Simulation summary

Within PBEsol, Cr3FeO6 (space group #146) (biaxially strained by -1% in the (0001) plane) is found to have a maximum local spin moment of 3.975 Bohr magnetons.

Within PET-MAD-S 1.6 (machine-learned potential), wurtzite CdS (at 1 GPa) is found to have an average volume per atom of 25.0 Å^3/atom. In the lab, CdS (P63mc) at ambient pressure shows a volume of 25.12 Å³/atom (diffraction).

Within PBEsol+D3, MgAl2O4 spinel is found to have an average volume per atom of 9.5 Å^3/atom. As measured, it has a volume of 9.45 Å³/atom (diffraction).

Within PBE, BaCuF4 (space group #36) (biaxially strained by +1.5% in the (001) plane) is found to have an average volume per atom of 15.4 Å^3/atom. In the lab, unstrained BaCuF4 (Cmc21) shows a volume of 14.46 Å³/atom (diffraction).

Within WC, HfZrGe2O8 (space group #3) ((100) plane strained biaxially by +1%, remaining dimensions unchanged) is found to have a calculated lowest direct bandgap of 3.453 eV.

A two-dimensional structure of ScGe2SbS5 (biaxial in-plane strain ε = -2%) was studied in PBEsol (remark: doubtful), where its ionization energy equals 6.33 eV.

In3GaSe2S2 (space group P3m1) (+3% biaxial strain in the (0001) plane, other dimensions held) was studied in PBE0@PBE, where its calculated lowest direct bandgap equals 1.048 eV.

AlNbO4 (space group P-4m2) was studied in SCAN, where its calculated band gap Eg equals 2.60 eV.

Hf3W2N5 (space group R-3m) was studied in PBEsol, where its N(E) within ~0.2 eV of EF equals 0.402 states/eV per atom.

Within PBEsol, Nb2CoInS2 (space group #6) is found to have a N(E) within ~0.2 eV of EF of 0.471 states/eV per atom.

TiTaNbN3 (space group #44) was studied in PBEsol, where its average volume per atom equals 10.1 Å^3/atom.

Sn4P3 (space group #166) (+1.5% uniaxial deformation along [11-20]) was studied in MACE-MPA-0 (machine-learned potential), where its energy relative to the unstrained structure equals 0.973 meV/atom and its stress along the uniaxial loading direction (positive for tension) equals 0.872 GPa.

Within PBEsol+D3, Ga2Al2N3As (space group #156) (+2% uniaxial deformation along [11-20]) is found to have a N(E) within ~0.2 eV of EF of 0.159 states/eV per atom, an energy relative to the unstrained structure of 1.968 meV/atom and a stress along the uniaxial loading direction (positive for tension) of 3.108 GPa.

MgZnSn2O6 (space group #146) ((0001) plane strained biaxially by +3.6%, remaining dimensions unchanged) was studied in HSE06@PBE, where its calculated lowest direct bandgap equals 3.286 eV.

Within PBEsol, L12 YAl3 (space group #221) is found to have a lowest optical phonon frequency at Γ (imaginary shown as negative) of 182.3 1/cm.

Ga3AlPAs3 (space group #8) was studied in r2SCAN, where its unit cell dimension a equals 13.17 Å, its cell parameter along the b axis equals 3.973 Å, its unit-cell edge length c equals 6.874 Å, its crystal density equals 4.614 g cm⁻³, its average nearest-neighbour interatomic distance equals 2.409 Å and its ∠(a, c) of the conventional cell equals 100.1 deg.

RuCoAl2 (space group #225) (-0.8% uniaxial deformation along [111]) was studied in PET-OMat-S (machine-learned potential), where its lowest optical phonon frequency at Γ (imaginary shown as negative) equals 209.7 1/cm.

Within PET-MAD-S 1.6+D3(BJ) (machine-learned potential), Pt3S2Se4 (space group C2/m) (-0.8% biaxial strain in the (001) plane) (remark: doubtful: it relaxed to a cell whose proportions differ from the given one's by over 8%; without LO-TO splitting) is found to have a highest phonon wavenumber at q = 0 (without LO–TO splitting) of 320 1/cm.

Within WC, VNb5N6 (space group #187) (biaxially strained by -2% in the (11-20) plane) is found to have a N(E) within ~0.4 eV of EF of 0.276 states/eV per atom.

Within PBE+U, AgMnAsO4 (space group #2) is found to have a total magnetic moment per atom of 0.00 Bohr magnetons per atom.

Within AM05+U, Ba2FeNbO6 (space group #123) (+1.2% uniaxial deformation along [001]) (remark: not the ground state) is found to have a N(E) within ~0.2 eV of EF of 0.041 states/eV per atom, a degree of spin polarisation around EF of 42.45 % and a maximum local spin moment of 4.255 Bohr magnetons.

Within LDA, TiTaGe2Si2 (space group #22) is found to have a N(E) within ~0.2 eV of EF of 0.274 states/eV per atom.

half-Heusler LiZnAs (space group #216) was studied in GW (G₀W₀@PBE), where its calculated band gap Eg equals 1.17 eV. Experimentally, LiZnAs (F-43m) has a band gap of 1.51 eV.

Within PBE, TaMoN2 (space group #12) (-2.4% uniaxial deformation along [010]) is found to have a calculated band gap Eg of 0.00 eV.

Hf3NbO8 (space group #38) was studied in PBE (remark: doubtful: it includes the strain energy of another functional's geometry), where its enthalpy of formation equals -3.23 eV/atom.

AuFeOS (space group #160) (biaxially strained by -1.2% in the (0001) plane) was studied in r2SCAN (remark: doubtful: the average over energy may be far from the value at the Fermi level itself, and can even change the other way), where its N(E) within ~0.2 eV of EF equals 0.362 states/eV per atom, its Fermi velocity averaged over the Fermi surface equals 3.572 10⁵ m/s and its degree of spin polarisation around EF equals -18.84 %.

Within GFN1-xTB (tight binding), Ga2Al4NAs5 (space group P3m1) is found to have a c44 of 20.44 GPa.

Within PET-OMat-S (machine-learned potential), eldfellite (NaFeS2O8) is found to have a Hill shear modulus of 27.05 GPa, a Young's modulus (Voigt–Reuss–Hill average) of 65.56 GPa, a Hill-averaged Poisson ratio of 0.212, a longitudinal wave velocity of the polycrystalline aggregate of 5.075 km s⁻¹, a S-wave velocity of the polycrystalline material of 3.069 km s⁻¹ and an elastic Debye temperature θD of 429.0 K.

Within PBE+U, NaLuNi6O8 (space group #1) is found to have a calculated Eg sampled on the k-grid (possibly larger than the full-zone gap, set to 0 when less than 0.1 eV) of 0.00 eV.

Within PBEsol, NaLaTi2O6 (space group #121) (-0.75% uniaxial deformation along [001]) is found to have an energy relative to the unstrained structure of 0.618 meV/atom and a stress along the uniaxial loading direction (positive for tension) of -2.177 GPa.

AuCu3Sn4 (space group P2/m) (+1.5% biaxial strain in the (001) plane, other dimensions held) was studied in PBEsol (remark: doubtful), where its energy relative to the unstrained structure equals 4.948 meV/atom.

Within PBEsol, K2NaAlF6 (space group Fm-3m) (+1% biaxial strain in the (110) plane) is found to have a lowest optical phonon frequency at Γ (imaginary shown as negative) of 36.43 1/cm, a one-third of the trace of the high-frequency dielectric tensor of 2.008 and an isotropically averaged refractive index n(λ → ∞) of 1.417. In experiments on unstrained K2NaAlF6 (Fm-3m), the refractive index is 1.376 (at 589 nm).